According to GGA-PBEsol, tetragonal Lu2ZrRh [P4/mmm, No. 123] (remark: without LO-TO splitting) has a top optical phonon of 135 cm⁻¹.
According to GGA-PBEsol, tetragonal MgAg2SnS4 [P-42m, No. 111] (-3% biaxial strain parallel to (001), zero out-of-plane strain) (remark: without LO-TO splitting) has a top optical phonon of 386 cm⁻¹.
At the SevenNet-0+D3(BJ) (machine-learned potential) level, rhombohedral In7PAs6 [R3m, No. 160] (ε_[11-20] = +2%, uniaxial) (remark: without LO-TO splitting) shows a top optical phonon of 312 cm⁻¹.
According to LDA, orthorhombic sulfur dioxide [Aea2, No. 41] (remark: without LO-TO splitting) has a top optical phonon of 1229 cm⁻¹. As measured, SO2 (Aea2) has a highest zone-centre phonon of 1322 cm⁻¹ (infrared absorption).
At the GGA-PBEsol level, orthorhombic GaAl4N5 [Immm, No. 71] (remark: without LO-TO splitting) shows a top optical phonon of 770 cm⁻¹.
At the r²SCAN level, Mg2RuGa3 [R-3m] (-3% biaxial strain in the (0001) plane) (remark: without LO-TO splitting) shows a top optical phonon of 341 cm⁻¹.
According to PET-OMAD-S (machine-learned potential), monoclinic GeHfO3 [P21/m, No. 11] (remark: without LO-TO splitting) has a top optical phonon of 665 cm⁻¹.
At the HISS level, orthorhombic Ti2MoAlN2 [Imm2, No. 44] (remark: without LO-TO splitting) shows a top optical phonon of 734 cm⁻¹.
According to MACE-MPA-0 (machine-learned potential), trigonal CuIn2SnBi [P3m1, No. 156] (lattice parameters set to AuIn2SnBi values) (remark: without LO-TO splitting) has a top optical phonon of 112 cm⁻¹.
At the PET-MAD-S 1.6 (machine-learned potential) level, NiPtPd8Bi2 [C2/m] (at 4.5 GPa) (remark: without LO-TO splitting) shows a top optical phonon of 201 cm⁻¹.
According to PET-OMat-S (machine-learned potential), cubic ZnGe2 [Fm-3m, No. 225] (remark: without LO-TO splitting) has a top optical phonon of 153 cm⁻¹.
According to LDA, cubic IrGa2 [Fm-3m, No. 225] (remark: without LO-TO splitting) has a top optical phonon of 194 cm⁻¹.
According to r²SCAN, orthorhombic InAl3P3Sb [Amm2, No. 38] (remark: without LO-TO splitting) has a top optical phonon of 395 cm⁻¹.
According to GGA-PBEsol, VNb2C2 [R-3m] (remark: without LO-TO splitting) has a top optical phonon of 665 cm⁻¹.
According to GGA-PBEsol, hexagonal molybdenum mononitride [P63/mmc, No. 194] (ε_[0001] = -0.5%, uniaxial) (remark: without LO-TO splitting) has a top optical phonon of 620 cm⁻¹.
According to GGA-PBEsol, beta-gallium oxide [C2/m, No. 12] (+2.4% (100) biaxial strain) (remark: without LO-TO splitting) has a top optical phonon of 710 cm⁻¹. As measured, unstrained Ga2O3 (beta, monoclinic, C2/m) has a highest zone-centre phonon of 767.3 cm⁻¹ (293 K, polarized micro-Raman).
According to GGA-PBEsol, tetragonal RbBe4As3 [P4/mmm, No. 123] (remark: without LO-TO splitting) has a top optical phonon of 554 cm⁻¹.
According to MACE-MPA-0 (machine-learned potential), tetragonal Y2CuZnAs2O2 [P-4m2, No. 115] (+2.4% biaxial strain parallel to (110), zero out-of-plane strain) (remark: without LO-TO splitting) has a top optical phonon of 457 cm⁻¹.
At the GGA-PBEsol level, orthorhombic AgScSnS4 [Imma, No. 74] (remark: without LO-TO splitting) shows a top optical phonon of 358 cm⁻¹.
According to SevenNet-0 (machine-learned potential), cubic ZrRuFeGe [F-43m, No. 216] (remark: without LO-TO splitting) has a top optical phonon of 187 cm⁻¹.
At the r²SCAN level, Sc3Ag2Zn [P4/mmm] (remark: without LO-TO splitting) shows a top optical phonon of 209 cm⁻¹.
At the SevenNet-0 (machine-learned potential) level, Zn2Sb2O7 [C2/c] (remark: without LO-TO splitting) shows a top optical phonon of 839 cm⁻¹.
According to PET-OMat-S (machine-learned potential), trigonal SrMgZn2Si2 [P-3m1, No. 164] (remark: without LO-TO splitting) has a top optical phonon of 291 cm⁻¹.
At the r²SCAN level, monoclinic Y4Sc2C3 [C2/m, No. 12] (remark: without LO-TO splitting) shows a top optical phonon of 490 cm⁻¹.
According to GGA-PBEsol, cubic FrAlO2 [Fd-3m, No. 227] (remark: without LO-TO splitting) has a top optical phonon of 866 cm⁻¹.
At the PET-OMat-S (machine-learned potential) level, alpha-Sr2VO4 (+3% biaxial strain parallel to (001), zero out-of-plane strain) (remark: without LO-TO splitting) shows a top optical phonon of 577 cm⁻¹. In experiments on unstrained Sr2VO4 (I4/mmm), the highest zone-centre phonon is 605 cm⁻¹ (polycrystal, 280 K, Lorentz fit to infrared reflectivity).
According to PBEsol+D4, tetragonal AuIn3As2Te2 [P-4m2, No. 115] (under an applied pressure of 2 GPa) (remark: without LO-TO splitting) has a top optical phonon of 223 cm⁻¹.
According to PET-OMat-S (machine-learned potential), orthorhombic La2Cu2Sn [Immm, No. 71] (remark: without LO-TO splitting) has a top optical phonon of 170 cm⁻¹.
At the PET-MAD-S 1.6 (machine-learned potential) level, hexagonal Nb4Al3 [P6/mmm, No. 191] (remark: without LO-TO splitting) shows a top optical phonon of 513 cm⁻¹.
At the HSE03 level, tetragonal dinickel boride [I4/mcm, No. 140] (+1% (001) biaxial strain) (remark: without LO-TO splitting) shows a top optical phonon of 442 cm⁻¹.
According to EAM (force field), Ag3Co [I4/mmm] (remark: not the ground state; without LO-TO splitting) has a top optical phonon of 200 cm⁻¹.
According to LDA, rhombohedral vanadium disulfide [R3m, No. 160] (ε_[1-100] = -3.6%, uniaxial) (remark: doubtful; without LO-TO splitting) has a top optical phonon of 428 cm⁻¹. Experiment gives unstrained VS2 (P-3m1) a highest zone-centre phonon of 390 cm⁻¹ (powder, 5 K, far-infrared absorption in a CsI pellet).